C2Br3N in #14, at a pressure of 1.5 GPa / HSE06+D3(BJ) / calculated min. direct gap: 4.508 eV
CaB2Se4 in I4/m, on the lattice of CaB2S4 / HSE06 / calculated min. direct gap: 2.824 eV / hole effective mass (harmonic mean over directions): 0.615 m_e
alpha-SrAl2O4, biaxially strained by -1% in the (010) plane / TM / calculated min. direct gap: 4.288 eV [observed: unstrained SrAl2O4 (P21): band gap = 6.5 eV]
Sc5Ga3N8 in #10 / DSH / calculated min. direct gap: 2.353 eV
TeAsCl in #156 / DD-PBE0 / calculated min. direct gap: 1.590 eV
CaAu2GeS2Se2 in #5, biaxially strained by +1.2% in the (100) plane / r²SCAN+D3(BJ) / calculated min. direct gap: 1.364 eV
GaF3 in R-3c / GW (G₀W₀@PBEsol) / calculated min. direct gap: 9.030 eV [observed: band gap = 9.8 eV]
GaSF in #156, at a pressure of 0.5 GPa / r²SCAN+D3(BJ) / calculated min. direct gap: 3.935 eV
Cd3Hg2Zn3S8 in P3m1, -1.5% uniaxial strain along [0001], other dimensions held / HSE06 / calculated min. direct gap: 1.679 eV
ZrS3 in #63, at a pressure of 3 GPa / rev-vdW-DF2 / calculated min. direct gap: 0.754 eV [observed: ZrS3 (ZrSe3 type, P21/m) at ambient pressure: smallest direct gap = 2.57 eV (single crystal, E perpendicular to b, optical absorption)]
In2Al5GaTe4S4 in Cm, +3.6% biaxial strain in the (100) plane, other dimensions held / HSE06+D3 / calculated min. direct gap: 0.968 eV / E_strain: 20.56 meV per atom / average in-plane stress (σxx + σyy)/2 (tensile > 0): 3.149 GPa
LuCl3 in #176 / PBEsol+U / calculated min. direct gap: 3.752 eV